Computed values

Q: What does the study of doping limits (r2SCAN, against HSE06's band edges) give for BaO (barium monoxide) (space group P6₃/mmc)?
A: The p-type doping limit above the valence-band top is -0.04 eV and the n-type doping limit below the conduction-band bottom is -0.41 eV.

Task: estimate the HSE06 result for CuV₂O₆ (copper(II) metavanadate) (space group P2₁/c).
Answer: calculated least direct gap 3.78 eV, density 3.73 g/cm³ and energy above competing phases 11 meV/atom

Task: estimate the r2SCANh result for Cu₈HgCd₁₅In₇BS₃₂ (space group P1).
Answer: volume 22.6 Å³ per atom

Q: What does r²SCAN give for the (0001) surface of Ti3B8O6N8 (space group P3)?
A: The surface energy is 0.04 J/m².

Q: What does r²SCAN give for marcasite-type sodium hyperoxide?
A: The net moment is 0.00 μB per atom.

Task: estimate the r²SCAN result for LiRuTeO6 (space group P-31c).
Answer: density 5.21 g/cm³, energy above competing phases 12 meV/atom and cohesive energy 4.27 eV/atom

Q: What does r²SCAN give for NiRh₂Bi₆ (space group P2₁/c)?
A: The shear modulus is 36 GPa and the Young's modulus is 95 GPa.

Q: What does PBEsol+U+V give for Ac₂AlVO₆ (space group I4/mmm) (element: V)?
A: The mean U by linear response is 5.88 eV, the mean V to the ligands by linear response is 0.83 eV and the d share of the valence-band top by PBEsol+U+V is 46 %.

Q: What does r2SCAN+rVV10 give for CaPbMgTe3 (space group P3m1)?
A: The net moment is 0.00 μB per atom.

Task: estimate the r2SCAN+D3 result for CoSbSe (space group Pmn2₁).
Answer: energy of formation -0.33 eV per atom

Task: estimate the r2SCAN+U result for CdI2-type manganese(IV) oxide.
Answer: shear modulus 43 GPa and Young's modulus 104 GPa

Q: What does r²SCAN give for Al₁₆O₂₃ (space group P1)?
A: The bulk modulus is 194 GPa.

Q: What does HSE06 give for Sr₃SiO₅ (strontium oxyorthosilicate) (space group P4/ncc)?
A: The calculated least direct gap is 5.68 eV.

Q: What does r2SCAN+rVV10 give for PbGaF₇ (space group P2₁/c)?
A: The net moment is 0.00 μB per atom.

Task: estimate the r²SCAN result for a (111)-oriented Mn₇Si₂B₆ surface (space group Pmmn).
Answer: work function 4.78 eV

Task: estimate the HSE06 result for triclinic bismuth orthotantalate.
Answer: calculated least direct gap 4.27 eV, density 9.19 g/cm³ and energy above competing phases 13 meV/atom
In experiments on it, the band gap is 2.77 eV (powder, UV-visible diffuse reflectance). In experiments on BiTaO4 (phase not stated), the density is 9.149 g/cm³ (from XRD lattice parameters).

Task: estimate the r2SCAN+U result for RuO₄ (ruthenium(VIII) oxide) (space group C2/c).
Answer: energy of formation -0.44 eV per atom
Measurements on it find a formation enthalpy of -240 kJ/mol (monoclinic, 298 K).

Q: What does r2SCAN+rVV10 give for a (001)-oriented LaBi₃S₈ surface (space group Cm) (remark: may be polar)?
A: The surface energy is 0.41 J/m².

Q: What does r²SCAN give for TiFeNi4Al2 (space group P4/mmm)?
A: The energy of formation is -0.48 eV per atom.

Q: What does PBEsol give for a (202̄1)-oriented NbPd₃ surface (space group P6₃/mmc)?
A: The work function is 4.90 eV.

Task: estimate the r2SCAN+rVV10 result for CsGa3Th3Te3 (space group P-31m).
Answer: energy of formation -1.12 eV per atom

Q: What does r²SCAN give for La₅Si₄ (space group P6/mmm)?
A: The net moment is 0.10 μB per atom.

Task: estimate the r²SCAN result for ScHf2N3 (space group P63/mmc).
Answer: energy of formation -1.93 eV per atom

Q: What does PBEsol give for Ta₄W₄InSe (space group I4mm)?
A: The net moment is 0.00 μB per atom.

Q: What does r²SCAN give for Y₂Ni₂O₇ (space group Imma)?
A: The density is 5.77 g/cm³, the energy above competing phases is 65 meV/atom and the cohesive energy is 5.63 eV/atom.

Task: estimate the r²SCAN result for δ-BiBO.
Answer: mean electron mass 1.89 electron masses

Q: What does r²SCAN give for NaAl3 (space group Cmcm)?
A: The shear modulus is 23.2 GPa and the Young's modulus is 60.2 GPa.

Q: What does r²SCAN give for a (213̄0)-oriented NiAs-type magnesium selenide surface (space group P6₃/mmc)?
A: The surface energy is 0.67 J/m².

Task: estimate the r2SCAN+rVV10 result for Zr₂B₃Bi (space group P6̄m2) (ISPIN = 1).
Answer: density 7.94 g/cm³, cohesive energy 6.42 eV/atom and states at Fermi level 0.225 per eV per atom

Task: estimate the r²SCAN result for a (112̄0)-oriented ZrRu₃Al₂ surface (space group P3̄m1) (remark: on (11−20), next to Ru and Zr).
Answer: barrier to splitting adsorbed N2 in r2SCAN 0.92 eV and transition-state energy for splitting N2 in r2SCAN -0.31 eV

Task: estimate the r²SCAN result for a (101̄0)-oriented TiTcSi surface (space group P6̄2m).
Answer: surface energy 2.91 J/m²

Q: What does r²SCAN give for TiMoN₂ (space group P6₃/mmc)?
A: The energy of formation is -1.12 eV per atom.